First-principles data

| formula | space group | case | functional | remark | result | expt. |
|---|---|---|---|---|---|---|
| Ga₄TeSe₂S | P3m1 | substitutional Ge impurity at the Ga site (site 2 of 4), 1/16 substitution | PBE+D3(BJ) | doubtful: the moment doesn't fit the electron count, so bands are partly filled on this k-mesh | total magnetic moment per cell 0.556 μB; largest on-site spin moment 0.076 μB | - |
| ZnCdMgO₃ | P3m1 | substitutional Cu impurity at the Zn site, 1/4 substitution | PBE | - | total magnetic moment per cell 1 μB; largest on-site spin moment 0.586 μB | - |
| LiSbO2 | P4mm | sheet, 1 layer | rev-vdW-DF2 | doubtful | IP 5.09 eV | - |
| Si₂C₃ | C2/m | (001) slab, 4.2 Å thick film | PBEsol | - | work function 5.08 eV | - |
| Al₂GaAsSb₂ | P3m1 | (112̄0) slab, 8.6 Å thick film | PBEsol | doubtful: it includes the strain energy of another functional's geometry | γ_surf 0.63 J/m² | - |
| SiP | - | sheet | optB88-vdW | - | IP 6.08 eV | - |
| tetragonal HfO₂ | - | (100) slab, 10.8 Å thick film | PBE0@PBE | - | calculated lowest direct band-gap energy E_dir 6.399 eV | bulk HfO2 (monoclinic, P21/c): smallest direct gap 5.61 eV (powder, 300 K, diffuse reflectance) |
| NiSi | Pmmn | (001) slab, 9.4 Å thick film | r²SCAN | - | DOS within ~0.2 eV of E_F 0.415 states/eV per atom | - |
| rock-salt ZnO | Fm-3m | Cu substituting for Zn, 1 in 16 | LDA | doubtful: it includes the strain energy of another functional's geometry | substitution energy 2.24 eV | - |
| RuB₂ | Pmmn | - | PBEsol | - | DOS within ~0.4 eV of E_F 0.255 states/eV per atom | - |
| ordered Cd₀.₂₅Zn₀.₇₅O | P3m1 | substitutional Cu impurity at the Zn site (site 2 of 3), 1/12 substitution | PBE | - | substitution energy 2.50 eV | - |
| VO₂ | - | slab cut parallel to the (001) plane, ≈7 Å thick, V → Nb substitution at the outermost V sites | PBE | - | net magnetization 0.20 μB per atom | - |